Computed values

GGA-PBE run on titanium dioxide (TiO2), (110)-oriented film, about 10 Å thick, with Se for the outermost O finished: work function = 5.5 eV
GGA-PBEsol run on TiTaCN (R3m), (11-20) surface, 9.2 Å film finished: work function = 3.7 eV
GGA-PBEsol run on orthorhombic CoNiSi2 (010) (Pmn21), 10.4 Å film finished: work function = 5.0 eV
GGA-PBE run on orthorhombic CoNiB (010) (Ima2), 5.0 Å film finished: work function = 4.3 eV
DFT-LDA run on BaSi2 (P6/mmm), (11-20) surface, 6.1 Å film finished: work function = 3.5 eV
r2SCAN meta-GGA run on hexagonal close-packed lutetium (11-20), 8.6 Å film finished: work function = 3.2 eV; vs observed: Lu (P63/mmc): work function 3.3 eV (experimental value quoted from Michaelson's 1977 compilation)
r2SCAN meta-GGA run on tetragonal AgAl (001) (I41/amd), 10.5 Å film finished: work function = 4.6 eV
GGA-PBEsol run on Ru2CoNi3Al6 (Cmmm), (010) surface, 12.5 Å film finished: work function = 4.8 eV
GGA-PBEsol run on ordered In0.5Ga0.5Se, Si replacing Ga in a sheet, 1 in 9 (remark: doubtful) finished: work function = 4.0 eV
r2SCAN meta-GGA run on Ti2HfCN2 (I4/mmm), (110) surface, 8.8 Å film finished: work function = 2.9 eV
r2SCAN meta-GGA run on HfTiN2 (P4/mmm), (110) surface, 6.5 Å film finished: work function = 2.2 eV
DFT-LDA run on HgPBr (Cm), sheet, 1 layer (remark: doubtful) finished: work function = 3.7 eV
GGA-PBEsol run on orthorhombic FePtNi2 (110) (Pmmm), 6.3 Å film finished: work function = 5.2 eV
GGA-PBEsol run on HfTiGe2Si2 (F222), (110) surface, 4.3 Å film finished: work function = 4.1 eV
r2SCAN meta-GGA run on tetragonal RhNiAs (100) (P4/nmm), 3.6 Å film finished: work function = 4.9 eV
GGA-PBE run on fluorite-type cobalt disilicide (111), 15.3 Å film finished: work function = 5.0 eV; vs observed: CoSi2 (Fm-3m): work function 4.4 eV (approximate mid-value of reported values)